PET-OMat-S (machine-learned potential) run on L12 Fe3Ga, biaxial ε∥ = +2%, (001) plane finished: atomic volume = 12.3 Å³/atom [observed: unstrained Fe3Ga (Pm-3m): volume 12.67 Å³/atom (diffraction)]
LDA run on SnSi3 in P3m1, on the lattice of GeSi3 finished: mean density of states in a window of roughly ±0.4 eV centred on EF = 0.124 states/eV per atom